Computed values

At the PBEsol level, Pb3HfTi2O9 (lead hafnium titanium oxide) in Pmm2 (remark: doubtful) shows a unit cell dimension c of 4.229 Å. According to PBE+D3(BJ), iridium diselenide in P-3m1 (-1.2% biaxial strain in the (0001) plane) has a relative change in the (0001) interplanar spacing of 0.986 %. At the rSCAN level, WMoS2Se2 in P3m1 (+1.5% biaxial strain in the (0001) plane) shows a computed direct gap Eg,dir of 1.356 eV. Experiment gives WMoS2Se2 (alloy, P63/mmc) an optical gap of 1.74 eV (nanostructure, UV-Vis absorbance). At the PBE level, SiO2 in Fddd shows a cell volume per atom of 14.1 Å^3/atom. As measured, SiO2 (P3121) has a volume of 12.56 Å³/atom (diffraction). According to PBE+U, Cs2RbNi2F9 (cesium rubidium nickel fluoride) in P6_3/mmc has a net magnetization of 0.43 μB/atom. At the r2SCAN level, Sr3AuVO6 in R-3c shows a highest spin moment of any atom of 0.000 μB. According to PET-OMAD-S (machine-learned potential), Al3InP4 (aluminum indium phosphide) in P-43m (+0.5% uniaxial strain along [001]) (remark: without LO-TO splitting) has a highest phonon wavenumber at q = 0 (without LO–TO splitting) of 420 cm-1. According to PBEsol, the Mn-Fe-Co-Ni compound MnFeCoNi9 in Amm2 has a volumetric mass density of 9.082 g cm⁻³, a mean nearest-neighbour distance of 2.445 Å, an a-axis lattice constant of 3.488 Å, a b-axis length of 4.939 Å, a unit cell dimension c of 14.81 Å and a ⟨d⟩ from the Co site to its 12 NNs of 2.455 Å. At the PBE level, the Ru-Al compound RuAl2 in I4/mmm (-1.5% uniaxial strain along [100], other dimensions held) shows a mean nearest-neighbour distance of 2.594 Å, a distance from ruthenium to the closest atom in its first coordination shell of 2.594 Å and a longest center-to-vertex distance in the Ru coordination polyhedron of 3.154 Å. According to PBE, Sm2Fe3As4 (samarium iron arsenide) in Ibam has a cell volume per atom of 17.6 Å^3/atom. At the WC level, SmSbTe in P4/nmm shows a D(E) averaged from about 0.2 eV below to about 0.2 eV above EF of 2.691 states/eV per atom, a spin polarization near the Fermi level of 81.96 % and a highest spin moment of any atom of 5.455 μB. According to r2SCAN, TiMoAlC in P-3m1 (at 4 GPa) has a cell volume per atom of 13.2 Å^3/atom. According to LDA, Si2CGe in Cm (-1.5% biaxial strain in the (001) plane, other dimensions held) has a D(E) averaged from about 0.2 eV below to about 0.2 eV above EF of 0.346 states/eV per atom. According to WC, ScMn4Al8 in I4/mmm (+1% uniaxial strain along [100]) has a D(E) averaged from about 0.4 eV below to about 0.4 eV above EF of 0.666 states/eV per atom. According to PBE+D3(BJ), W2S3Se in Pmm2 (-1% uniaxial strain along [001]) has a lowest zone-center optical phonon frequency (negative if imaginary) of 28.15 cm-1. At the PBEsol level, a two-dimensional (2D) nanosheet of In4AlGaSe6 (indium aluminum gallium selenide) shows an a-axis lattice constant of 3.895 Å, a b-axis length of 20.30 Å, a mean nearest-neighbour distance of 2.533 Å and a thickness between the outermost atoms of 5.382 Å. According to PBE, the Ag-In compound AgIn2 in R3m (at 2 GPa) has an a-axis lattice constant of 3.360 Å, a unit cell dimension c of 21.00 Å, a volumetric mass density of 8.190 g cm⁻³, a mean nearest-neighbour distance of 2.947 Å, a distance from indium to the closest atom in its first coordination shell of 2.945 Å and a longest center-to-vertex distance in the In coordination polyhedron of 3.360 Å. According to PBE, the Pt-Cu-Al compound PtCuAl3 in P3m1 (-1% biaxial strain in the (0001) plane) has a cell volume per atom of 15.6 Å^3/atom. At the CHGNet 0.3.0 (machine-learned potential) level, HfTiSi2 (hafnium titanium silicide) in Pmc2_1 (+1.5% biaxial strain in the (001) plane, other dimensions held) shows an E(ε) − E(0) of 6.523 meV atom⁻¹ and an average in-plane stress (tensile positive) of 4.231 GPa. According to PET-OMat-S (machine-learned potential), Cs4Sn3S3 (cesium tin sulfide) in Fmm2 has a formation energy of -0.63 eV atom⁻¹. According to RPBE, Ge3Si in P-3m1 (remark: doubtful: the gap is so narrow that the bands may be crossed or inverted) has a computed electronic band gap of 0.11 eV. At the PBE level, iron monoantimonide in P6_3/mmc (remark: doubtful) shows a D(E) averaged from about 0.4 eV below to about 0.4 eV above EF of 1.280 states/eV per atom. At the PBEsol level, Lu3TaO7 (lutetium tantalum oxide) in Cmmm (remark: doubtful: it includes the strain energy of another functional's geometry) shows a formation energy of -3.41 eV atom⁻¹. At the vdW-DF level, AuScSbCl in R3m (at 1.5 GPa) shows a cell volume per atom of 26.2 Å^3/atom. At the PBEsol level, Ta4Nb3C7 (tantalum niobium carbide) in R3m (+2% biaxial strain in the (0001) plane) shows a cell volume per atom of 11.3 Å^3/atom. According to PBE, NaLaTi2O6 in I-42m (-2.25% uniaxial strain along [001], other dimensions held) has an E(ε) − E(0) of 6.518 meV atom⁻¹ and a σ_uniaxial (tensile > 0) of -8.255 GPa. At the PBEsol level, Mg2ZnO3 in P-3m1 (-1.5% uniaxial strain along [0001]) shows a lowest zone-center optical phonon frequency (negative if imaginary) of 147.5 cm-1, a one-third of the trace of the high-frequency dielectric tensor of 3.706, an orientationally averaged refractive index in the long-wavelength limit of 1.925 and a ne − no of -0.029. According to r2SCAN, a two-dimensional (2D) nanosheet of cadmium iodide (+3% biaxial strain in its plane) has an E(ε) − E(0) of 10.05 meV atom⁻¹ and a mean in-plane 2D stress (positive = tensile) of 0.984 N/m. At the TPSS level, a sheet of TiS2 shows an electron affinity of 5.73 eV. At the WC level, TiCoNi2Al2 in P3m1 (+1% biaxial strain in the (0001) plane) shows a D(E) averaged from about 0.2 eV below to about 0.2 eV above EF of 0.796 states/eV per atom, an E(ε) − E(0) of 2.727 meV atom⁻¹ and an average in-plane stress (tensile positive) of 3.770 GPa. At the PBE+D3(BJ) level, SnPtS4 in P3m1 shows a conduction-band effective mass of 0.55 m₀. According to PBEsol, La4As3 (lanthanum arsenide) in I-43d (on the lattice of La4Sb3) has a computed electronic band gap of 0.00 eV. Measurements on unstrained La4As3 (anti-Th3P4 type, I-43d) find a band gap of 0 eV (a metal, no gap).